Formula  Space group  Method  Remark  Result  measured
Cu4Sc3Ti  No. 123  MACE-MPA-0 (machine-learned potential)  without LO-TO splitting  highest zone-center phonon 176 cm-1  -
InS  No. 166  vdW-DF3-opt2  -  calculated band gap 0.54 eV  InS (Pnnm): band gap 1.9 eV (single crystal, 300 K, optical measurements)